Compound; Space group; Theory; Result; experimental value
trigonal Na4O12Ti5; -; HSE06; calculated VBM–CBM gap 4.21 eV; -
V2O5; I213; r2SCAN+U; V/N 28.5 A^3/atom; V2O5 (Pmmn): volume 12.91 Å³/atom (diffraction)
Y2NbReN6; P21; r2SCAN; electronic part of the relative permittivity at the r²SCAN level 12.43; -
Co15Li2Y2; No. 1; r2SCAN; formation energy -0.02 eV/atom; -
spinel CdCr2S4; Fd-3m; PBE; V/N 19.6 A^3/atom; volume 19.05 Å³/atom (diffraction)
Cl7Fe2Rb; No. 4; PBE; calculated VBM–CBM gap 1.43 eV; -
Cu3Mn3O12Ta2; No. 8; r2SCAN; "calculated density 7.22 g/cm3; energy relative to competing phases 106 meV/atom; cohesive energy (E_coh) 5.53 eV/atom; density of states at the Fermi energy 0.17 per eV per atom"; -
C4VW3; No. 160; r2SCAN; total magnetic moment per atom 0.09 μ_B/atom; -